Computed values

With DFT (PBEsol), we obtain for the (101) surface of tetragonal Sc5PtAu4 (P4/mmm) (slab thickness = 6.6 Å) a N(E) within ~0.2 eV of E_F of 0.833 states/eV per atom.
Calculations on a neutral Al-site vacancy (next to 12 Al) in cubic TaAl7 (Fm-3m) (periodic cell with 64 atoms) with DFT (r2SCAN) yield an average outward relaxation of the first-neighbor shell around the defect of 0.012 angstrom and a displacement d_max of the most displaced host atom of 0.079 angstrom.
Calculations on a Zr-for-Co substitution in gamma′-TaCo3 (1 in every 24 substituted) with DFT (PBEsol) yield a N(E) within ~0.4 eV of E_F of 1.046 states/eV per atom.
Calculations on Ge substituting for Sn in Mg3RuPd2Sn3 (P-62m) (1 in 9) with DFT (r2SCAN) yield a N(E) within ~0.4 eV of E_F of 0.401 states/eV per atom.
With HISS+SOC, we obtain for the (100) surface of HgGeSe (P21/m) (3.9 Å film) an E_vac − E_CBM of 3.7 eV.
Calculations on the (001) surface of Pb2SSe (I41/amd) (9.0 Å film) with r2SCAN+rVV10 yield an E_surf of 0.4 J/m².
With DFT (r2SCAN), we obtain for hexagonal PbSe (lead monoselenide) (P63/mmc) an elastic stiffness c44 of 36.79 GPa, a VRH Poisson's ratio of 0.287, an isotropic aggregate V_P of 3.239 km s⁻¹, an isotropic aggregate V_S of 1.772 km s⁻¹ and a Debye temperature from elastic constants of 189.5 K. As measured, PbSe (Fm-3m) has a Poisson's ratio of 0.29 (300 K, from measured sound speeds, ultrasonic pulse-echo) and a longitudinal speed of sound of 3200 m/s (300 K, ultrasonic pulse-echo). As measured, PbSe (NaCl type, Fm-3m) has a transverse speed of sound of 1760 m/s. As measured, PbSe (cubic, Fm-3m) has a Debye temperature of 138 K (single crystal).
With DFT (r2SCAN), we obtain for the (100) surface of KNi2Sb2P2 (Immm) (9.4 Å film) a N(E) within ~0.2 eV of E_F of 0.466 states/eV per atom.
With hybrid DFT (HSE06), we obtain for a Pt-for-B substitution (site 2 of 4) in orthorhombic B3Si (Imma) (1 in every 24 substituted) a calculated largest spacing between adjacent energy levels near the Fermi level of 0.475 eV and a calculated E_LUMO − E_HOMO of 0.000 eV. As measured, undoped B3Si (Imma) has a band gap of 2.0 eV (diffuse reflectance).
Calculations on the (100) surface of orthorhombic Ca2Zn3 (Immm) (slab thickness = 8.8 Å) with DFT (r2SCAN) yield a N(E) within ~0.2 eV of E_F of 0.620 states/eV per atom.
Calculations on antifluorite magnesium methanide with DSH yield a calculated largest spacing between adjacent energy levels near the Fermi level of 1.581 eV and a calculated E_LUMO − E_HOMO of 1.581 eV.
Calculations on tetragonal Sc2Pd9Te (P4/mmm) with hybrid DFT (HSE06) yield an enthalpy of formation of -0.8 eV atom⁻¹.
With AM05, we obtain for cubic K3CrH6 (Fm-3m) a largest local magnetic moment (spin contribution) of 2.944 μB.
With PET-OMat-S (machine-learned potential), we obtain for the (100) surface of tetragonal MnCo4Ni4 (I4/mmm) (slab thickness = 3.7 Å) an E_surf of 2.4 J/m².
Calculations on the (11-20) surface of hexagonal RuIr (P-6m2) (slab thickness = 5.4 Å) with DFT (r2SCAN) yield an E_surf of 3.5 J/m².
Calculations on a neutral H interstitial in Cs2ThBr5I (I4mm) (36-atom cell, from the pure elements) with DFT (PBEsol) yield a formation energy E_f of 2.3 eV.
With hybrid DFT (HSE06), we obtain for a Mn-for-Cu substitution in L12-ordered Au3Cu (12.5% Mn substitution) a N(E) within ~0.4 eV of E_F of 0.254 states/eV per atom, a spin polarization ratio near the Fermi energy of -1.63 %, a net spin magnetisation per cell of 4.88 μB and a largest local magnetic moment (spin contribution) of 4.615 μB.
With HISS+SOC, we obtain for the (110) surface of orthorhombic Cd2HgSSe2 (Cmc21) (slab thickness = 12.8 Å) a calculated E_g (direct) of 2.150 eV.
With DFT (PBEsol), we obtain for tetragonal ZrIn2 (I41/amd) an atomic volume of 22 Å3/atom.
With PBEsol+D3, we obtain for a neutral Te-site vacancy (site 5 of 6) in trigonal CdHg5Te6 (P3m1) (36-atom supercell, referenced to the pure elements) (remark: doubtful: it includes the strain energy of another functional's geometry) a formation energy E_f of 2.7 eV.
With MACE-MPA-0 (machine-learned potential), we obtain for Ag substituting for Pt in PtCu3 (Pm-3m) (1 in 8) a substitutional energy of 0.8 eV.
Calculations on tetragonal Pt3AuZn2 (P4/mmm) with DFT (PBEsol) (remark: without LO-TO splitting) yield a highest phonon wavenumber at q = 0 (without LO–TO splitting) of 222 1/cm.
With DFT (r2SCAN), we obtain for the (100) surface of orthorhombic In2Ga3As3Sb2 (Imm2) (slab thickness = 4.2 Å) an E_vac − E_CBM of 3.7 eV.
With DFT-LDA, we obtain for the (001) surface of monoclinic Cu6Zn5Ge (P2/m) (slab thickness = 12.7 Å) (remark: doubtful: it includes the strain energy of another functional's geometry) an E_surf of 1.4 J/m².